Sc₂Ba₂O₅ (Ima2) / PBE0 / electronic permittivity 3.72 / lowest optical vibration at Γ 83 cm⁻¹ / highest vibration at Γ, with the longitudinal shift 736 cm⁻¹
Ga₃Zr₂ (Fdd2) / DFT (r2SCAN) / bulk modulus 122 GPa
sodium tellurate dihydrate (C2/c) / r²SCAN+rVV10 / bulk modulus 44 GPa
Li₃H₂ (R3̄m) / r²SCAN+rVV10 / net magnetic moment 0.00 μB per atom
Cd₂Na₁₃(001) (P1̄) / r²SCAN+rVV10 / work function 2.77 eV
Ge4Sb2Te7 (R-3m) / r²SCAN+D4 / shear modulus 27 GPa / Young's modulus 66 GPa
IrFe₅(010) (Cmmm) / DFT (r2SCAN) / surface energy 2.57 J/m²
Be₄Se₃S (P4̄m2) / Slack's formula on r²SCAN+rVV10's elastic constants / lattice thermal conductivity at 300 K by Slack's formula 19.0 W/(m K)
AlInPd₂ (P4/mmm) / DFT-PBEsol / volume 15.6 Å³ per atom
AlVO4 (P-1) / DFT (r2SCAN) / lattice thermal conductivity in its best direction at 600 K by the Boltzmann equation in r2SCAN 4.65 W/(m K)
LiCdBO3 (P-1) / rev-vdW-DF2 / volume 11.1 Å³ per atom [experiment: volume 10.99 Å³/atom (diffraction)]
pseudowollastonite-type strontium metasilicate / Boltzmann equation in r²SCAN / share of the lattice thermal conductivity that is tunnelling between modes at 300 K by the Boltzmann equation in r2SCAN 11.41 % / ratio of the best direction's lattice thermal conductivity to the worst's at 300 K by the Boltzmann equation in r2SCAN 1.41 / lattice thermal conductivity in its worst direction at 300 K by the Boltzmann equation in r2SCAN 2.63 W/(m K) / mean width of the phonons, as a share of their frequency, at 300 K by the Boltzmann equation in r2SCAN 2.23 % / mean lattice thermal conductivity at 300 K by the Boltzmann equation in r2SCAN 2.99 W/(m K) / mean lattice thermal conductivity in r2SCAN at 300 K in grains of 20 nm 1.49 W/(m K)
RuSc₃Si₃ (C2/m), spin-orbit: if heavy / DFT (r2SCAN) / logarithmic mean energy of the phonons that couple 24.2 meV / product of λ and the phonons' mean square energy in r2SCAN, with any correction for spin-orbit coupling 211 meV²
Ga₂CuAgO₄ (P6̄m2) / hybrid DFT (HSE06) / calculated band gap 1.63 eV
titanium silicon carbide MAX phase / DFT (r2SCAN) / mean ε2 of the transitions between bands from 800 to 2500 nm 22.7 / mean absorption of a small sphere in water from 700 to 1350 nm 4.5 μm² per μm³ / mean absorption of a small sphere in water from 400 to 700 nm 13.0 μm² per μm³
Rh₂MgS₄ (Fd3̄m) / DFT (r2SCAN) / net magnetic moment 0.00 μB per atom
CaSb3 (P-1) / r²SCAN+rVV10 / shear modulus 24 GPa / Young's modulus 58 GPa
As₂Te₂Se (R3̄m) / HSE06+D3 / formation energy -0.05 eV per atom
BiInTe (Pbam), start: r²SCAN, carriers: electrons / G0W0@r²SCAN, with spin-orbit coupling where it matters, at 300 K / density-of-states mass of the electrons by G0W0 0.15 mₑ
IrMo₃ (Pm3̄n) / DFT (r2SCAN) / density 12.95 g/cm³ / energy above competing phases 73 meV/atom / states at Fermi level 1.11 per eV per atom
Mg2B (R-3m) / DFT (r2SCAN) / formation energy -0.08 eV per atom
Ga₂Te₂S (Cc) / derived from AMSET without the carriers' screening of phonons (r²SCAN's bands fitted to HSE06's, with spin-orbit coupling), and from the phonons' Boltzmann equation (r²SCAN+rVV10) / peak figure of merit with holes at 600 K for the lattice scaled from 300 K 0.203
NaInS2 (I-42d), (101) surface / r²SCAN+rVV10 / surface energy 0.59 J/m²
Sc₅Ge₄ (Pnma) / DFT-PBEsol / density 4.98 g/cm³ / energy above competing phases -5 meV/atom / states at Fermi level 0.62 per eV per atom